* Cd2MgS3 (Cmc21, orthorhombic): r2SCANh energy of formation -1.12 eV/atom
* SnBeAg2Te4 (I-4, tetragonal): r2SCAN+rVV10 energy of formation -0.21 eV/atom
* In5Te3 (Cmcm, orthorhombic): r2SCAN+rVV10 energy of formation -0.21 eV/atom
* WIn6O12 (R-3, rhombohedral): r2SCAN meta-GGA energy of formation -1.95 eV/atom
* Ru4TaSc3 (Im-3m, cubic): r2SCAN meta-GGA energy of formation -0.65 eV/atom
* AlNbIr2 (P4/mmm, tetragonal): r2SCAN meta-GGA energy of formation -0.87 eV/atom
* Ru5Ta2SiB2 (P4/mbm, tetragonal): r2SCAN meta-GGA energy of formation -0.68 eV/atom
* Cu8GeS6 (Pna21, orthorhombic): r2SCANh energy of formation -0.30 eV/atom; vs observed: Cu8GeS6 (α, Pmn21): formation enthalpy -425.9 kJ/mol (298 K, EMF)
* BaZrB2O6 (R-3c, rhombohedral): r2SCAN meta-GGA energy of formation -3.18 eV/atom
* La4Ba3O9 (R3, rhombohedral): r2SCAN0 energy of formation -3.33 eV/atom
* ordered Hf0.2Zr0.8N (I4/m, tetragonal): r2SCAN meta-GGA energy of formation -1.93 eV/atom
* WMgLaNaO6 (C2/m, monoclinic): HSE06 hybrid DFT energy of formation -2.72 eV/atom
* Ti5Cr5La8Ca2O30 (P-1, triclinic): r2SCAN+U energy of formation -3.36 eV/atom
* In2Ba3P4 (C2/c, monoclinic): r2SCAN+rVV10 energy of formation -1.03 eV/atom
* MgSb2O6 (P42/mnm, tetragonal): r2SCAN meta-GGA energy of formation -1.95 eV/atom; vs observed: formation enthalpy -1743 kJ/mol (bystromite (tetragonal), powder, 298.15 K, high-temperature oxide melt solution calorimetry)
* TiYP (P4/nmm, tetragonal): r2SCAN meta-GGA energy of formation -1.23 eV/atom
* In8Pd6Li (R-3, rhombohedral): r2SCAN meta-GGA energy of formation -0.56 eV/atom
* AlZr3C (Cmcm, orthorhombic): r2SCAN meta-GGA energy of formation -0.68 eV/atom
* Cu2BaAs4 (Fddd, orthorhombic): r2SCAN meta-GGA energy of formation -0.48 eV/atom
* LaRb3Sb2O6 (P-3m1, trigonal): r2SCAN+rVV10 energy of formation -2.18 eV/atom
* CrPb3O6 (Cmc21, orthorhombic): r2SCAN+U energy of formation -1.55 eV/atom
* S2N2 (P21/c): rev-vdW-DF2 energy of formation 0.65 eV/atom; vs observed: formation enthalpy 460 kJ/mol for S4N4 (monoclinic, 298 K)
* TiTe3 (P21/m, monoclinic): r2SCAN+D4 energy of formation -0.58 eV/atom
* Sc3YO6 (Ia-3, cubic): HSE06 hybrid DFT energy of formation -3.70 eV/atom